crystal  space group  system  functional  remark  result  experimental value
C₁₇H₁₇O₂N  P1̄  -  r2SCAN+D4  -  net moment 0.0 μB per atom  -
InIrO4  P21/c  double counting: following, kelvin: 600  r2SCAN+DMFT at 600 K, paramagnetic  -  paramagnet's gap by DMFT 0.0 eV  -
(110) InMg₂SbN₄ surface  Pmn2₁  -  DFT-r2SCAN  -  surface energy 1.4 J/m²  -
MgCdTe2  P-4m2  (001) surface  DFT-r2SCAN  -  surface energy 0.4 J/m²  -
VMg₂O₃  P3̄m1  -  r2SCAN+U  -  energy of formation -2.7 eV per atom  -
(101) POClF₂ surface  Pnma  -  r2SCAN+rVV10  -  surface energy 0.1 J/m²  -
ScTcGa  Imma  (011) surface  DFT-r2SCAN  -  work function 3.6 eV  -
lithium aluminum telluride  I4̄2d  -  HSEsol  -  energy of formation -0.8 eV per atom  -
ZrHf₂N₄  I4̄2d  -  DFT-r2SCAN  -  energy of formation -1.8 eV per atom  -
BaCuSn2  Cmcm  -  DFT-r2SCAN  -  net moment 0.0 μB per atom  -
MnNbSi  P6̄2m  -  the RPA on formation and cohesion (on r2SCAN's orbitals)  -  cohesive energy by the RPA 5.19 eV per atom  -
Fe8Al  I4/mmm  -  DFT-r2SCAN  -  density 7.32 g/cm³; energy above competing phases 28 meV/atom; cohesive energy 4.61 eV/atom; states at Fermi level 0.62 per eV per atom  -
Ge₂TeS₂  Cc  -  r2SCAN+rVV10  -  bulk modulus 7 GPa  -
AlCo₄Fe  C2/m  -  DFT-r2SCAN  -  density 7.72 g/cm³; energy above competing phases 58 meV/atom; cohesive energy 4.73 eV/atom; states at Fermi level 0.73 per eV per atom  -
CaY2BeO5  Pnma  (101) surface  DFT-r2SCAN  -  surface energy 1.4 J/m²  -
HfBa₂O₄  I4/mmm  -  DFT-r2SCAN  -  shear modulus 62 GPa; Young's modulus 159 GPa  -
MnMgO₃  R3̄  -  DFT-r2SCAN  -  magnetisation μ0M in r2SCAN 0.00 T  -
L10 PdMn  P4/mmm  -  r2SCAN+rVV10  -  volume 15 Å³ per atom  volume 14.84 Å³/atom (diffraction)
MoYO₃  Pnma  -  r2SCAN+DMFT on the frontier bands at 600 K, paramagnetic  -  gap of the paramagnet by DMFT on the frontier bands 2.32 eV; lasting local moment by DMFT on the frontier bands 2.9 μB  -
(110) BaSiP₂ surface  I4̄2d  -  DFT-r2SCAN  -  ionization potential 4.2 eV  -
CdBa₂Te₃  Pnma  -  DFT-HSE06  -  calculated least direct gap 2.17 eV  -
(0001) IrFe₃ surface  P6̄m2  -  DFT-r2SCAN  -  surface energy 2.1 J/m²  -
AlSc₃O₆  Ia3̄  -  DFT-r2SCAN  -  shear modulus 94 GPa; Young's modulus 242 GPa  -
cobalt  Fm3̄m  -  r2SCAN+rVV10  -  volume 11 Å³ per atom  volume 11.13 Å³/atom (diffraction)
ScTi3N4  R-3m  -  DFT-r2SCAN  -  shear modulus 196 GPa; Young's modulus 475 GPa  -
RuPSe  P2₁/c  -  DFT-r2SCAN  -  volume 16 Å³ per atom  -
VTi₁₅O₂₄  P1  -  r2SCANh  -  density 4.56 g/cm³; energy above competing phases 7 meV/atom  -
Ti₄Cu₃YO₁₂  Im3̄  -  DFT-r2SCAN  -  shear modulus 114 GPa; Young's modulus 293 GPa  -
(011) PdNa₂Se₂ surface  Cmc2₁  -  r2SCAN+rVV10  may be polar  surface energy 0.6 J/m²  -
(100) Sn₄S₅ surface  C2/m  -  DFT-r2SCAN  -  ionization potential 5.2 eV  -
μ-Co₇Mo₆  -  -  DFT-r2SCAN  the magnetic order is undecided  net moment 0.9 μB per atom  -
tungsten pentoxide  Cmmm  -  DFT-r2SCAN  -  volume 13 Å³ per atom  -